Calculated properties

formula & symmetry & case & method & remark & theoretical E$_{gap}$ [eV] & experiment \\
\hline
rhombohedral CaInSeS & R3m, no. 160 & - & WC & - & 0.00 & - \\
rhombohedral barium hexafluoroplatinate(IV) & R-3m, no. 166 & - & DFT-PBEsol & - & 2.54 & - \\
cubic chromium diselenide & Pa-3, no. 205 & on the lattice of CrS2 & HISS & - & 0.00 & CrSe2 (1H (trigonal prismatic) monolayer, P63/mmc): band gap 0.75 eV (monolayer, film, nanostructure, scanning tunneling spectroscopy) \\
Ni2In-type strontium fluoride & - & - & GLLB-SC & - & 11.52 & - \\
monoclinic MgHg$_3$S$_2$Te$_2$ & Pm, no. 6 & +1.6% biaxial strain in the (001) plane, other dimensions held & hybrid DFT (HSE06) & - & 0.42 & - \\
trigonal ZrTiGeS$_6$ & P3m1, no. 156 & - & evGW0@r²SCAN & - & 1.07 & - \\
monoclinic NiP2 & C2/c & +3% biaxial strain in the (010) plane, other dimensions held & hybrid DFT (HSE06) & doubtful: the k-points may have missed a band edge, or a crossing of bands & 1.26 & unstrained NiP2 (C2/c): optical gap 0.73 eV (298 K) \\
orthorhombic MgPSe & Pmn2$_1$, no. 31 & - & hybrid DFT (HSE06) & - & 0.00 & - \\
rhombohedral nickel(II) selenide & R-3m, no. 166 & on the lattice of NiTe & optB86b-vdW & - & 0.00 & - \\
trigonal Ga$_2$BP$_3$ & P3m1, no. 156 & - & hybrid DFT (HSE06) & - & 1.63 & - \\
tetragonal Ba$_2$V$_2$Se$_2$OF$_2$ & I4/mmm, no. 139 & - & PBEsol+DMFT & not the ground state & 1.74 & - \\
monoclinic fluorosulfonyl azide & Cc, no. 9 & at 1.5 GPa & HSE06+D3(BJ) & - & 6.23 & - \\
HfSn3O8 & P-4m2 & -0.5% uniaxial strain along [001] & DD-r²SCANH & - & 5.27 & - \\
hexagonal In$_3$NP$_2$ & P6$_3$mc, no. 186 & - & hybrid DFT (HSE06) & - & 0.00 & - \\
monoclinic SnPbGe$_7$Si & Cm, no. 8 & - & r²SCAN+SOC & - & 0.00 & - \\
orthorhombic copper zinc silicon sulfide & Pmn2$_1$, no. 31 & -0.75% biaxial strain in the (001) plane & hybrid DFT (HSE06) & - & 2.74 & unstrained Cu2ZnSiS4 (wurtz-stannite, Pmn21): band gap 2.99 eV (indirect, E perpendicular to c, extrapolated to 0 K) \\
ScI3 & R-3 & -3% biaxial strain in the (0001) plane & r²SCAN+D3(BJ) & - & 2.09 & - \\
tetragonal MgCdHg$_2$Se$_4$ & I-42m, no. 121 & - & hybrid DFT (HSE06) & - & 1.11 & - \\
orthorhombic CsKCu$_2$Cd$_2$S$_4$ & Cmm2, no. 35 & - & DFT (LDA) & - & 2.05 & - \\
BaCaAgBi & F-43m & - & hybrid DFT (HSE06) & - & 0.21 & - \\
GeSiC2 & P-6m2 & +1.5% uniaxial strain along [1-100] & HSE06+D3(BJ) & - & 2.24 & - \\
tetragonal Ca$_3$BN$_3$ & P4/mmm, no. 123 & - & hybrid DFT (HSE06) & - & 1.39 & - \\
rhombohedral Al$_5$PSb$_4$ & R3m, no. 160 & at 3 GPa & vdW-DF2 & - & 0.19 & - \\
MgRuGe2O6 & C2/m & on the lattice of MgRuPb2O6 & hybrid DFT (HSE06) & - & 0.00 & - \\